Relaxed structures from a DFT study of Ga on Si's site in HfSiO4 (I41/amd)

They can include metastable forms and reference structures, such as a clean host or a free molecule. Learned potentials proposed many of the starting structures, and made any amorphous part.

A periodic cell (GaHf16O64Si15, charge +1, net moment 2 μB), relaxed in HSE06 with forces of up to 0.13 eV/Å left:
96
Lattice="6.5812 -6.5812 5.9708 6.5812 6.5812 5.9708 -6.5812 -6.5812 5.9708" pbc="T T T"
O -1.2 -1.621 2.639
O 1.208 -1.61 2.634
Si 0.006 -1.627 3.724
Hf 3.41 1.638 3.773
O 3.307 -2.858 4.158
O 3.28 -0.43 4.152
O -0.001 -2.843 4.797
O 0.047 -0.411 4.8
Hf -0.005 -4.93 5.228
Si 3.29 -1.644 5.23
O 2.095 -4.932 5.649
O -4.529 -4.991 5.659
O 4.537 -4.995 5.678
O -2.095 -4.934 5.652
O 2.082 1.642 5.664
O 4.523 1.639 5.653
O 2.082 -1.655 6.308
O 4.506 -1.621 6.294
Si -3.309 -4.943 6.728
Si 3.301 -4.948 6.735
Hf 0.01 -1.654 6.722
Hf 6.588 -1.614 6.657
Si 3.294 1.641 6.728
Hf 6.586 4.822 6.678
O 6.592 -3.637 6.898
O 6.574 -6.194 7.054
O 0.01 -6.138 7.11
O 0.01 -3.723 7.12
O 6.582 0.429 7.147
O 6.584 2.83 7.15
O 3.315 -6.156 7.81
O -3.318 -6.144 7.819
O -3.318 -3.736 7.811
O 3.34 -3.733 7.803
O 3.307 0.431 7.804
O 3.319 2.856 7.8
Hf -3.286 -8.231 8.211
Hf 3.291 -8.229 8.216
Si 0.025 -4.933 8.192
Ga 6.392 -4.738 8.213
Hf 3.296 -1.653 8.212
Si 6.579 1.622 8.232
O -1.216 -8.166 8.59
O 1.216 -8.176 8.585
O -1.212 -1.67 8.621
O 1.214 -1.661 8.618
O 5.377 -1.693 8.618
O 7.799 -1.681 8.613
O -1.183 -4.938 9.275
O 1.216 -4.936 9.279
O 5.368 1.637 9.304
O 7.784 1.638 9.314
O 7.848 -4.925 9.371
O 5.281 -4.958 9.521
Si 0.003 -8.179 9.65
Si 6.592 -1.657 9.688
Si 0.003 -1.647 9.693
Hf 3.298 1.634 9.701
Hf 9.857 1.634 9.723
Hf 3.258 -4.944 9.761
O 3.285 -9.452 10.123
O 3.286 -7.027 10.126
O 3.267 -2.862 10.13
O 9.882 -2.875 10.126
O 3.301 -0.437 10.114
O 9.874 -0.447 10.122
O 0.004 -9.411 10.67
O 6.631 -2.892 10.75
O 0.003 -6.991 10.754
O 0.002 -2.876 10.769
O 6.579 -0.45 10.771
O 0.001 -0.439 10.761
Hf 0.008 -11.46 11.1
Si 3.298 -8.237 11.197
Hf 0.017 -4.95 11.197
Si 9.88 -1.655 11.196
Si 3.289 -1.645 11.192
Hf 6.522 -4.946 11.294
O 2.056 -4.942 11.639
O 4.474 -4.94 11.718
O 2.088 -8.215 12.268
O 4.514 -8.228 12.271
O 4.503 -1.661 12.265
O 8.672 -1.655 12.27
O 2.075 -1.635 12.271
O 11.099 -1.648 12.268
Si 3.244 -4.94 12.742
Hf 6.592 -1.631 12.672
O 6.569 -6.151 13.126
O 6.568 -3.711 13.118
O 3.242 -6.153 13.808
O 3.23 -3.721 13.803
Hf 3.291 -8.232 14.178
Si 6.573 -4.927 14.184
O 5.353 -4.924 15.246
O 7.799 -4.924 15.239

A periodic cell (GaHf16O64Si15, charge +1, net moment 2 μB), relaxed in DD-RSH-CAM:
96
Lattice="6.5812 -6.5812 5.9708 6.5812 6.5812 5.9708 -6.5812 -6.5812 5.9708" pbc="T T T"
O -1.2 -1.616 2.637
O 1.195 -1.632 2.644
Si -0.005 -1.629 3.726
Hf 3.323 1.636 3.797
O 3.295 -2.861 4.153
O 3.298 -0.45 4.157
O 0 -2.837 4.799
O -0.044 -0.416 4.796
Hf 0.006 -4.931 5.226
Si 3.283 -1.654 5.226
O -4.533 -4.99 5.677
O 4.522 -4.982 5.659
O -2.103 -4.933 5.652
O 2.1 -4.937 5.653
O 4.523 1.638 5.672
O 2.118 1.638 5.758
O 2.076 -1.644 6.3
O 4.487 -1.636 6.295
Si -3.304 -4.948 6.732
Si 3.308 -4.942 6.728
Hf -0.009 -1.656 6.719
Hf 6.574 -1.612 6.655
Hf 6.576 4.808 6.682
Si 3.341 1.64 6.777
O 6.572 -3.634 6.888
O 6.604 -6.191 7.076
O -0.01 -6.13 7.111
O -0.01 -3.729 7.123
O 6.581 0.434 7.145
O 6.578 2.818 7.147
O -3.323 -6.148 7.807
O 3.321 -6.137 7.817
O -3.344 -3.741 7.802
O 3.306 -3.741 7.809
O 3.343 0.435 7.84
O 3.353 2.852 7.834
Hf -3.294 -8.23 8.213
Hf 3.287 -8.231 8.212
Si -0.028 -4.934 8.19
Ga 6.807 -4.709 8.212
Hf 3.289 -1.651 8.21
Si 6.585 1.619 8.231
O -1.209 -8.175 8.582
O 1.208 -8.165 8.588
O -1.207 -1.659 8.62
O 1.203 -1.666 8.624
O 5.37 -1.683 8.616
O 7.778 -1.699 8.621
O -1.211 -4.937 9.278
O 1.173 -4.94 9.273
O 5.327 -4.909 9.348
O 5.389 1.636 9.31
O 7.788 1.635 9.3
O 7.882 -4.95 9.533
Si -0.004 -8.176 9.645
Hf 3.161 -4.943 9.741
Si 6.571 -1.66 9.691
Si -0.004 -1.645 9.694
Hf 3.309 1.634 9.727
Hf 9.863 1.635 9.704
O 3.276 -9.431 10.13
O 3.299 -7.015 10.124
O 3.279 -2.871 10.129
O 9.899 -2.857 10.132
O 3.286 -0.455 10.126
O 9.864 -0.446 10.117
O -0.006 -9.4 10.664
O 6.532 -2.888 10.748
O -0.005 -6.996 10.751
O -0.004 -2.87 10.768
O 6.584 -0.458 10.77
O -0.004 -0.448 10.766
Hf -0.01 -11.452 11.091
Si 3.29 -8.224 11.2
Hf -0.014 -4.95 11.196
Si 3.28 -1.657 11.197
Si 9.876 -1.647 11.194
Hf 6.649 -4.947 11.303
O 2.067 -4.943 11.626
O 4.49 -4.942 11.63
O 2.08 -8.199 12.261
O 4.491 -8.236 12.278
O 2.067 -1.656 12.266
O 4.483 -1.654 12.268
O 8.669 -1.66 12.264
O 11.084 -1.639 12.27
Si 3.292 -4.941 12.7
Hf 6.571 -1.629 12.666
O 6.595 -6.144 13.129
O 6.596 -3.718 13.12
O 3.277 -6.145 13.775
O 3.269 -3.734 13.77
Hf 3.284 -8.234 14.182
Si 6.591 -4.927 14.184
O 5.374 -4.924 15.237
O 7.801 -4.923 15.247
